DFT results

AlGaSb2 [P3m1] by PBEsol => cell volume per atom 28.9 Å3/atom
monoclinic Ge2NiRu [P2_1] by r2SCAN (remark: doubtful: it includes the strain energy of another functional's geometry) => ΔEf -0.24 eV/atom
orthorhombic BaO6PbTi2 [Pmm2], shear strain of +1.5% between the [001] and [010] directions by PBEsol => average nearest-neighbor distance ⟨dNN⟩ 2.037 Å, distance from lead to the closest atom in its first coordination shell 2.515 Å, longest Pb bond length in the first coordination shell 2.832 Å
L12 Fe3Ga by MACE-MPA-0 (machine-learned potential) => cell volume per atom 12.3 Å3/atom [experiment: volume = 12.45 Å³/atom (diffraction)]
bcc titanium by LDA => cell volume per atom 15.9 Å3/atom [experiment: volume = 17.68 Å³/atom (298 K, diffraction)]
rhombohedral LMP [R-3] by PBE (remark: not the ground state) => largest local spin magnetic moment μ_spin 4.487 μ_B, total-energy difference E − E_Pnma 71.93 meV atom⁻¹ [experiment: LiMnPO4 (olivine, Pnma): ordered moment = 5.2 μB (for Mn, neutron diffraction)]
trigonal Br6ScV [P-31m], uniaxial strain ε = +1% along [1-100] by rVV10 => cell volume per atom 29.7 Å3/atom
InVSe4 [P21/c], +1% uniaxial strain along [010] by PBEsol => net magnetic moment μ 0.24 μB per atom
monoclinic HfO8Ti2V [P2] by r2SCAN (remark: doubtful: it includes the strain energy of another functional's geometry) => ΔEf -3.23 eV/atom
MgCo2O3 [P3m1] by HSE06 => calculated band gap 2.22 eV
hexagonal zinc germanium nitride [P-6m2] by PET-OMAD-S (machine-learned potential) => modulus of rigidity (Hill average) 61.86 GPa, Young's modulus (Voigt–Reuss–Hill average) 165.5 GPa, elastic modulus C11 228.2 GPa, elastic modulus C12 166.4 GPa, elastic modulus C13 118.2 GPa, elastic modulus C33 272.0 GPa
SnSi2 [I-4m2], -0.75% biaxial strain in the (001) plane by HSE06@PBE => calculated direct gap Eg,dir 0.813 eV